DFT results

Within G₀W₀@r²SCAN, CsAg [Fm-3m] is found to have a calculated band gap by G0W0 of 2.17 eV. Sc2Zr8O19 [P-4m2] was studied in G₀W₀@r²SCAN, where its calculated band gap by G0W0 equals 4.80 eV. Within G₀W₀@r²SCAN, the lithium bismuth tantalum oxide Li$_2$BiTaO$_6$ [#7] is found to have a calculated band gap by G0W0 of 2.86 eV. Within G₀W₀@r²SCAN, palmierite-type Nb$_2$Ba$_3$O$_8$ [#166] is found to have a calculated band gap by G0W0 of 6.76 eV. Within G₀W₀@r²SCAN, the titanium tungsten oxide Ti$_9$W$_2$O$_{24}$ [#5] is found to have a calculated band gap by G0W0 of 2.59 eV. Within G₀W₀@r²SCAN, CsGaTi2O6 [Immm] is found to have a calculated band gap by G0W0 of 5.29 eV. Within G₀W₀@r²SCAN, spinel Ga$_2$ZnO$_4$ [#227] is found to have a calculated band gap by G0W0 of 5.06 eV. Within G₀W₀@r²SCAN, Al$_4$Tl$_8$Si$_2$Te$_3$Se$_{11}$ [#1] is found to have a calculated band gap by G0W0 of 2.44 eV. Within G₀W₀@r²SCAN, RaBa12O6(O2)7 [I4/mmm] is found to have a calculated band gap by G0W0 of 3.64 eV. InAsO$_4$ [#63] was studied in G₀W₀@r²SCAN, where its calculated band gap by G0W0 equals 4.36 eV. Within G₀W₀@r²SCAN, Cs2Sr2Te3 [R-3m] is found to have a calculated band gap by G0W0 of 3.08 eV. Within G₀W₀@r²SCAN, RbClO4 [P-3m1] is found to have a calculated band gap by G0W0 of 10.07 eV. Within G₀W₀@r²SCAN, the bismuth magnesium oxide Bi$_2$MgO$_6$ [#136] is found to have a calculated band gap by G0W0 of 1.15 eV. Experimentally, it has a band gap of 1.66 eV (trirutile, powder, UV-Vis diffuse reflectance). InCa$_4$TlLi$_2$O$_8$ [#99] was studied in G₀W₀@r²SCAN, where its calculated band gap by G0W0 equals 1.86 eV. Within G₀W₀@r²SCAN, Ti6Sn4W3MoO32 [P1] is found to have a calculated band gap by G0W0 of 3.28 eV. NaSiBO4 [I-4] was studied in G₀W₀@r²SCAN, where its calculated band gap by G0W0 equals 9.67 eV. Within G₀W₀@r²SCAN, luzonite Ga3AlAs4 [P-43m] is found to have a calculated band gap by G0W0 of 1.90 eV. Experimentally, Ga0.75Al0.25As (alloy, F-43m) has a band gap of 1.81 eV (film, 300 K, direct, reflectivity). Within G₀W₀@r²SCAN, TlGeAsO$_6$ [#10] is found to have a calculated band gap by G0W0 of 2.73 eV. Ca2Y2HfSi3O13 [P-1] was studied in G₀W₀@r²SCAN, where its calculated band gap by G0W0 equals 7.71 eV. Within G₀W₀@r²SCAN, β-PbO [#57] is found to have a calculated band gap by G0W0 of 3.20 eV. As measured, PbO (Pbcm) has a band gap of 2.7 eV (β-PbO massicot, orthorhombic). rhombohedral double perovskite BiBa$_2$SbO$_6$ was studied in G₀W₀@r²SCAN, where its calculated band gap by G0W0 equals 3.28 eV. GaPHCl [P-3m1] was studied in G₀W₀@r²SCAN, where its calculated band gap by G0W0 equals 3.65 eV. GaZn$_2$Li$_4$SbSe$_2$S$_6$ [#5] was studied in G₀W₀@r²SCAN, where its calculated band gap by G0W0 equals 2.79 eV. Within G₀W₀@r²SCAN, the rubidium indium tungsten oxide RbInW$_2$O$_8$ [#13] is found to have a calculated band gap by G0W0 of 5.20 eV. HfLuCaBa$_3$Li$_3$O$_9$ [#20] was studied in G₀W₀@r²SCAN, where its calculated band gap by G0W0 equals 5.26 eV. Within G₀W₀@r²SCAN, Rb5CuSb2 [R-3m] is found to have a calculated band gap by G0W0 of 1.71 eV. CsScSe2 [R-3m] was studied in G₀W₀@r²SCAN, where its calculated band gap by G0W0 equals 2.85 eV. SnSe$_2$O$_8$ [#147] was studied in G₀W₀@r²SCAN, where its calculated band gap by G0W0 equals 5.10 eV. Within G₀W₀@r²SCAN, SnZnLiSbO$_6$ [#34] is found to have a calculated band gap by G0W0 of 4.43 eV. Ra$_2$Ba$_2$O$_7$ [#51] was studied in G₀W₀@r²SCAN, where its calculated band gap by G0W0 equals 4.75 eV. Na2SO4 [P6222] was studied in G₀W₀@r²SCAN, where its calculated band gap by G0W0 equals 8.49 eV. Within G₀W₀@r²SCAN, PbTiO4 [P21/c] is found to have a calculated band gap by G0W0 of 2.23 eV.